First-principles data

* lead(II) pyrophosphate (P-1, #2), gap: HSE06, wavelength: 589, thickness: 500: r2SCAN with independent particles and HSE06's gap, at long wavelengths long-wave refractive index by independent particles 1.86, long-wave birefringence by independent particles 0.021
* Th-Ru-Al compound Th2RuAl3 (P63/mmc, #194), (21-30) slab: r2SCAN (remark: perhaps lowered by a distortion) surface energy 1.4 J/m²
* orthorhombic strontium zirconium oxide (Pnma, #62): r2SCAN+rVV10 density-of-states mass of the electrons 0.86 mₑ, density-of-states mass of the holes 12.45 mₑ, electrons' least distance to the next band, among the states near their edge 0.03 eV, electron mass in the lightest direction 0.58 mₑ, electron mass in the heaviest direction 1.01 mₑ, distance from the electrons' edge to the other spin's 0.00 eV
* rubidium iridium oxide (Rb2Ir3O8) (C2/m, #12): r2SCAN formation energy -1.1 eV per atom
* potassium actinium selenide (KAc5Se8) (I-4, #82): HSE06 calculated least direct gap 2.81 eV, calculated band gap with spin-orbit coupling 2.60 eV
* zirconium tritelluride (P21/m, #11): r2SCAN+D4 density 6.58 g/cm³, energy above competing phases -10 meV/atom, states at Fermi level 0.30 per eV per atom; vs experiment: density 6970 kg/m³
* niobium aluminum carbide (Nb12Al3C8) (P63/mcm, #193): r2SCAN magnetic moment 0.0 μB per atom
* InSb3Se6 (P21/m, #11): HSE06 calculated least direct gap 0.63 eV
* magnesium beryllium tin phosphide (MgBeSn2P4) (I-4, #82), bismuth substituting for tin (Bi_Sn): the study of a defect (r2SCAN, along one configuration coordinate) width of the defect's emission band at half its height, at 300 K 0.25 eV, defect's Huang-Rhys factor 5.1
* Sm2Bi2Ti3O12 (I4/mmm): HSE06 (remark: 4f levels left out) calculated least direct gap 4.04 eV, calculated band gap with spin-orbit coupling 3.62 eV
* VP2O7 (C2/c): r2SCAN+U volume 12 Å³ per atom; vs experiment: volume 12.21 Å³/atom (diffraction)
* MnFeB3 (Cmcm), (131) surface: r2SCAN adsorption energy of whole N2 in r2SCAN -0.34 eV
* mercury cadmium selenide (HgCdSe2) (P-4m2, #115), gallium interstitial (Ga_i): a hydrogen-like model (on r2SCAN+rVV10's band mass) (remark: a hydrogen-like estimate) defect's donor level, below the conduction-band bottom 0.00 eV, defect's deepest level, from the nearer band edge 0.03 eV
* iron aluminum silicide (Fe3AlSi2) (P-3m1, #164), (10-12) slab, spin polarization neglected: r2SCAN work function 4.8 eV
* LiCu2Sn (P63/mmc), (21-30) surface: r2SCAN work function 3.8 eV
* SrY2Si3O10 (P-1): r2SCAN+rVV10 bulk modulus 88 GPa
* zinc silicate-II: r2SCANh formation energy -2.3 eV per atom; vs experiment: Zn2SiO4 (R-3): formation enthalpy -1636.7 kJ/mol, or -2.4233 eV/atom (298 K)
* 8H-SiC (P63mc), (11-20) surface: r2SCAN surface energy 3.1 J/m²; vs experiment: SiC (phase not stated): mean surface energy 2.8 J/m² (ceramic)
* Y-Ni-Ga compound Y2Ni4Ga3 (Cmce, #64), (110) slab, spin polarization neglected: r2SCAN work function 3.8 eV
* Zn2AlO2N (Cmc21): a search for surface states (r2SCAN) (remark: may differ on a face or cut of like energy) calculated part of the gap that surface states fill 0.35 eV, calculated reach of filled surface states into the gap 0.35 eV
* MgNbFe4 (F-43m), (331) surface: r2SCAN surface energy 2.4 J/m²
* AgAl3As2Te2 (P-4m2, #115): HSE06 calculated band gap 1.6 eV
* lithium platinum antimonide (LiPtSb2) (P-3m1, #164): r2SCAN+rVV10 magnetic moment 0.0 μB per atom
* scandium copper silicide (Sc2CuSi3) (Fmmm, #69): r2SCAN volume 16 Å³ per atom
* SrGeSe2 (Pmc21, #26): HSE06 calculated band gap 1.2 eV
* isoferroplatinum (FePt3): r2SCAN mean energy of a set of vacancies 1.23 eV
* strontium nickel hydride (Sr2NiH5) (I4mm, #107): r2SCAN+rVV10 magnetic moment 0.0 μB per atom
* Mg8Cd8O15S (P1, #1): r2SCANh volume 12 Å³ per atom
* PdSbTe (P213), (100) surface: BEEF-vdW, on RPBE's structures adsorption energy of H by BEEF-vdW 0.39 eV, adsorption energy of S by BEEF-vdW 0.12 eV, adsorption energy of H less that of S by BEEF-vdW 0.27 eV
* tetragonal yttrium disilicide: r2SCAN with the RPA's correction mean energy of a set of vacancies with the RPA's correction -0.01 eV
* U2Mo (Fmmm): r2SCAN volume 19 Å³ per atom
* cobalt aluminum boride (Co10AlB3) (Fm-3m, #225), (111) slab: the study of adsorption in BEEF-vdW (on RPBE's structures) spread of the adsorption energy of O over BEEF-vdW's ensemble 0.18 eV